Task: estimate the PET-MAD-S 1.6 (machine-learned potential) result for cupric oxide (P4<sub>2</sub>/mmc) (-2.4% uniaxial strain along [100], other dimensions held) (remark: without LO-TO splitting).
Answer: highest Γ-point phonon frequency 557 1/cm
Experimentally, unstrained CuO (monoclinic tenorite, C2/c) has a highest zone-centre phonon of 633.5 cm⁻¹ (powder, in situ Raman).

Q: What does PBEsol give for CdPb<sub>3</sub>Te<sub>4</sub> (Pmmm) (-2% biaxial strain in the (001) plane) (remark: without LO-TO splitting)?
A: The highest Γ-point phonon frequency is 115 1/cm.

Task: estimate the PBEsol result for Si<sub>5</sub>C<sub>3</sub> (R3m) (-1% uniaxial strain along [0001]) (remark: without LO-TO splitting).
Answer: highest Γ-point phonon frequency 861 1/cm

Task: estimate the PBEsol result for AgAu<sub>3</sub> (Pmm2) (remark: without LO-TO splitting).
Answer: highest Γ-point phonon frequency 160 1/cm

Q: What does PBEsol give for alpha-zinc diphosphide (P4<sub>3</sub>2<sub>1</sub>2) (-0.75% uniaxial strain along [001]) (remark: without LO-TO splitting)?
A: The highest Γ-point phonon frequency is 476 1/cm.

Task: estimate the MACE-MPA-0 (machine-learned potential) result for AgSrO<sub>2</sub> (Cmmm) (remark: without LO-TO splitting).
Answer: highest Γ-point phonon frequency 401 1/cm

Task: estimate the r2SCAN result for tungsten diarsenide (C2/m) (-0.5% biaxial strain in the (001) plane) (remark: without LO-TO splitting).
Answer: highest Γ-point phonon frequency 298 1/cm

Q: What does SevenNet-l3i5 (machine-learned potential) give for Bi<sub>2</sub>SrS<sub>6</sub> (P-31m) (remark: without LO-TO splitting)?
A: The highest Γ-point phonon frequency is 264 1/cm.

Task: estimate the HSE06 result for CuZr<sub>2</sub>Hf (P4/mmm) (-0.8% biaxial strain in the (001) plane) (remark: without LO-TO splitting).
Answer: highest Γ-point phonon frequency 173 1/cm

Task: estimate the rVV10 result for MoVS<sub>4</sub> (Amm2) (remark: without LO-TO splitting).
Answer: highest Γ-point phonon frequency 391 1/cm

Task: estimate the PET-OMat-S (machine-learned potential) result for Cd<sub>4</sub>MgSSe<sub>4</sub> (Imm2) (remark: without LO-TO splitting).
Answer: highest Γ-point phonon frequency 305 1/cm

Q: What does PBEsol give for BiSbV<sub>2</sub>O<sub>8</sub> (P2) (+1.5% biaxial strain in the (100) plane) (remark: without LO-TO splitting)?
A: The highest Γ-point phonon frequency is 882 1/cm.

Task: estimate the MACE-MPA-0 (machine-learned potential) result for Ti<sub>3</sub>W<sub>5</sub> (Pm) (remark: without LO-TO splitting).
Answer: highest Γ-point phonon frequency 267 1/cm

Task: estimate the HSE06 result for Ni<sub>3</sub>RuLu<sub>2</sub> (R-3m) (remark: without LO-TO splitting).
Answer: highest Γ-point phonon frequency 278 1/cm

Task: estimate the r2SCAN result for vanadium pentasulfide (C2/c) (remark: without LO-TO splitting).
Answer: highest Γ-point phonon frequency 462 1/cm

Task: estimate the SevenNet-l3i5 (machine-learned potential) result for La2SbTe (R-3m) (remark: without LO-TO splitting).
Answer: highest Γ-point phonon frequency 126 1/cm

Q: What does PBEsol give for Ta<sub>2</sub>W<sub>3</sub>C<sub>5</sub> (P-6m2) (remark: without LO-TO splitting)?
A: The highest Γ-point phonon frequency is 734 1/cm.

Q: What does rigid-ion Morse (force field) give for MgSiO3 (C2/m) (remark: without LO-TO splitting)?
A: The highest Γ-point phonon frequency is 924 1/cm.
When MgSiO3 (R-3) is measured, the highest zone-centre phonon is 802 cm⁻¹ (powder, 293 K, Raman spectroscopy).

Q: What does PBEsol give for In<sub>2</sub>ScAlN<sub>4</sub> (C2/m) (remark: without LO-TO splitting)?
A: The highest Γ-point phonon frequency is 618 1/cm.

Task: estimate the HISS result for InAu<sub>2</sub>Y (Fm-3m) (on the lattice of ZrAu2In) (remark: without LO-TO splitting).
Answer: highest Γ-point phonon frequency 188 1/cm

Q: What does MACE-MPA-0 (machine-learned potential) give for Cd5SSeTe3 (R3m) (remark: without LO-TO splitting)?
A: The highest Γ-point phonon frequency is 243 1/cm.

Task: estimate the PBEsol result for Cd<sub>2</sub>BaK<sub>2</sub>O<sub>4</sub> (C2/m) (remark: without LO-TO splitting).
Answer: highest Γ-point phonon frequency 491 1/cm

Task: estimate the r2SCAN result for LaCuAs2 (R-3m) (remark: without LO-TO splitting).
Answer: highest Γ-point phonon frequency 145 1/cm

Task: estimate the r2SCAN result for WMgN<sub>2</sub> (P6<sub>3</sub>mc) (remark: without LO-TO splitting).
Answer: highest Γ-point phonon frequency 882 1/cm

Task: estimate the PBEsol result for LiAgIn2 (Fm-3m) (remark: without LO-TO splitting).
Answer: highest Γ-point phonon frequency 260 1/cm

Task: estimate the r2SCAN+D3(BJ) result for Li<sub>2</sub>H<sub>4</sub>O<sub>2</sub>BrI (Pmm2) (-1% uniaxial strain along [001]) (remark: without LO-TO splitting).
Answer: highest Γ-point phonon frequency 3566 1/cm

Task: estimate the r2SCAN result for ZnTl2 (I4/mcm) (remark: doubtful: it relaxed to a cell whose proportions differ from the given one's by over 8%; without LO-TO splitting).
Answer: highest Γ-point phonon frequency 206 1/cm

Task: estimate the PBEsol result for GaIn<sub>2</sub>La<sub>3</sub> (P-3m1) (+1.5% uniaxial strain along [11-20], other dimensions held) (remark: without LO-TO splitting).
Answer: highest Γ-point phonon frequency 144 1/cm

Q: What does PET-OMAD-S+D3(BJ) (machine-learned potential) give for BiSbTe3 (P2/m) (at 0.5 GPa) (remark: without LO-TO splitting)?
A: The highest Γ-point phonon frequency is 155 1/cm.
Experimentally, BiSbTe3 (alloy, R-3m) at ambient pressure has a highest zone-centre phonon of 155.5 cm⁻¹ (Raman).

Task: estimate the PBEsol result for ZnPt<sub>2</sub>ScLa (I-4m2) (+3% biaxial strain in the (001) plane, other dimensions held) (remark: without LO-TO splitting).
Answer: highest Γ-point phonon frequency 226 1/cm

Task: estimate the r2SCAN result for BiCuSr (P-6m2) (remark: without LO-TO splitting).
Answer: highest Γ-point phonon frequency 168 1/cm

Task: estimate the PBEsol result for barium zincate (Cmcm) (+2% biaxial strain in the (010) plane) (remark: without LO-TO splitting).
Answer: highest Γ-point phonon frequency 615 1/cm